{"compound": "CsPbBr3", "space_group": "P4/mbm", "system": "-3% uniaxial strain along [001]", "method": "optB86b-vdW", "mh* (harmonic average over directions) [m₀]": 0.202, "measured": "unstrained CsPbBr3 (Pnma): hole mass 0.24 m_e (single crystal, angle-resolved photoelectron spectroscopy)"}
{"compound": "Kr", "space_group": "Fm-3m", "method": "optB86b-vdW", "mh* (harmonic average over directions) [m₀]": 1.937}
{"compound": "cubic Au₃Sn", "space_group": "Fm3̄m", "method": "r²SCAN", "remark": "doubtful", "average Fermi velocity [10⁵ m/s]": 11.91}
{"compound": "monoclinic KTlO", "space_group": "C2/m", "method": "TASK", "electron band mass [m₀]": 0.51}
{"compound": "Na2CuPS4", "space_group": "I-42m", "method": "MACE-MPA-0 (machine-learned potential)", "C11 [GPa]": 50.46, "C12 [GPa]": 32.53, "C13 [GPa]": 28.82, "C33 [GPa]": 69.39, "C44 [GPa]": -7.55}
{"compound": "Zr2CoAs2", "space_group": "P63/mmc", "method": "PBEsol+DMFT", "calculated electronic band gap [eV]": 0.00}
{"compound": "Fe3Pt", "space_group": "Pm-3n", "system": "spins up-up-down", "method": "HSE", "largest single-site spin moment (m_max) [μ_B]": 3.325, "measured": "Fe3Pt (Pm-3m): ordered moment 2.7 μB (for Fe)"}
{"compound": "Pd3InSn2", "space_group": "P6/mmm", "method": "MACE-MPA-0 (machine-learned potential)", "volume per atom [Å3/atom]": 21.2}